Simulation summary

With r2SCAN+D4, we obtain for C7H5NS5 (P-1) (-0.5% uniaxial strain along [100]) (remark: doubtful) a hole mass (harmonic mean over directions) of 1.716 m_e.
With WC, we obtain for Mg5Ni3O8 (R-3m, #166) (moments aligned in the same direction) a net moment of 0.4 μB/atom.
With PBEsol, we obtain for VMoB2 (Amm2, #38) a volume of 10 Å³/atom.
With r2SCAN, we obtain for indium bismuthide (P4/nmm, #129) ([110] axis strained uniaxially by -1%) a mean transverse strain of 0.542 %.
Calculations on diplatinum silicide (Fm-3m, #225) with LDA yield a calculated band gap of 0.0 eV.
Calculations on RbKLiAs (P21/m, #11) with PBEsol yield a mean electron mass of 0.15 m_e.
With LAK, we obtain for HfFe4Zr (F-43m, #216) (fixed HfFe4Pd cell) a net moment of 1.2 μB/atom.
With LDA, we obtain for Cr3Ge (Fm-3m, #225) ((111)-plane biaxial strain: -0.5%) (remark: doubtful) a volume of 11 Å³/atom.
Calculations on CsCoS2 (Immm, #71) ((100)-plane biaxial strain: -0.75%) with r2SCAN yield a net moment of 0.9 μB/atom.
With r2SCAN+rVV10, we obtain for Mg2Zn3S2Te3 (R3m, #160) ([1-100] axis strained uniaxially by -3%) a calculated smallest direct gap of 0.938 eV.
Calculations on ZrSnSe2S2 (P-4, #81) (ε_biax = +2.4% in the (110) plane, all other strains zero) with PBEsol (remark: doubtful) yield a hole mass (harmonic mean over directions) of 1.510 m_e.
Calculations on BaNiTe2O8 (R-3, #148) (moments aligned in the same direction) with r2SCAN yield a calculated band gap of 0.8 eV.
Calculations on CsClF6 (R-3) with LDA yield a volume of 15 Å³/atom.
With PET-OMat-S (machine-learned potential), we obtain for monoclinic barium bismuthate (C2/m, #12) (under 6 GPa pressure) a volume of 16 Å³/atom. Measurements on BaBiO3 (C2/m) at ambient pressure find a volume of 16.35 Å³/atom (diffraction).
Calculations on NaCl-type gallium telluride with HSE06 yield a volume of 25 Å³/atom. Experiment gives GaTe (C2/m) a volume of 29.94 Å³/atom (diffraction).
With r2SCAN, we obtain for Cu6Fe2SnS8 (P-4m2, #115) (remark: not the ground state) a lattice constant a of 7.592 Å, a lattice constant c of 5.295 Å, a density of 4.723 g/cm³ and a mean distance to the nearest neighbour of 2.296 Å. In the lab, Cu6Fe2SnS8 (P-4m2) shows a = 10.745 Å (mawsonite, tetragonal, larger tetragonal cell, c = 1071.1 pm) and a density of 4.66 g/cm³ (mawsonite).
With PET-OMat-S (machine-learned potential), we obtain for Mg2Pt9Ni (P4/mmm) a shear modulus (Hill average) of 72.03 GPa, a Young's modulus (Hill average) of 192.0 GPa, an elastic constant C11 of 254.5 GPa, an elastic constant C12 of 165.5 GPa, an elastic constant C13 of 155.0 GPa and an elastic constant C33 of 261.2 GPa.
Calculations on Pb2Ca2Sb2Se (I4/mmm) with SevenNet-0 (machine-learned potential) (remark: doubtful: it relaxed to a cell whose proportions differ from the given one's by over 8%) yield an energy of formation of -0.5 eV/atom.
With SOGGA, we obtain for Ga5N2PSb2 (R3m, #160) a calculated band gap of 0.0 eV.
With LDA, we obtain for Ca2CoNi3 (C2/m, #12) a density of states within about 0.4 eV of the Fermi level of 1.133 states/eV per atom and a largest spin moment on one atom of 0.422 μB.
Calculations on Al5PtNi2 (I4/mmm, #139) with optPBE-vdW yield an energy of formation of -0.6 eV/atom.
Calculations on Ag8Al3Ga3 (Pm, #6) (Pm ordering, 67% unlike pairs) with rMS-RPBEl (remark: doubtful: it includes the strain energy of another functional's geometry) yield an energy of formation of -0.1 eV/atom.
Calculations on MoPd6Au2 (C2/m, #12) with HSE12s yield a volume of 15 Å³/atom.
Calculations on Cd2Pb2Sb3P (C2) with WC yield a density of states within about 0.2 eV of the Fermi level of 0.112 states/eV per atom.